Simulation summary

| formula | space group | case | method | result | observed |
|---|---|---|---|---|---|
| Al2Cu2Ga | P3m1, trigonal | - | PBEsol | volume per atom 14.6 Å³/atom | - |
| GaInAl2O6 | P-3m1 | - | MACE-MPA-0 (machine-learned potential) | volume per atom 10.5 Å³/atom | - |
| HLaS | P4/nmm, tetragonal | - | PBE+D3 | stiffness matrix element C44 46.98 GPa; VRH Poisson's ratio 0.265; longitudinal wave velocity of the polycrystalline aggregate 4.950 km s⁻¹; transverse acoustic velocity vT in polycrystalline form 2.798 km s⁻¹; Debye temperature from elastic constants 355.5 K | - |
| Cu2SnS3 | Cc | -3.6% uniaxial strain along [010] | PET-MAD-S 1.6 (machine-learned potential) | volume per atom 19.7 Å³/atom | unstrained Cu2SnS3 (Cc): volume 20.06 Å³/atom (293 K, diffraction) |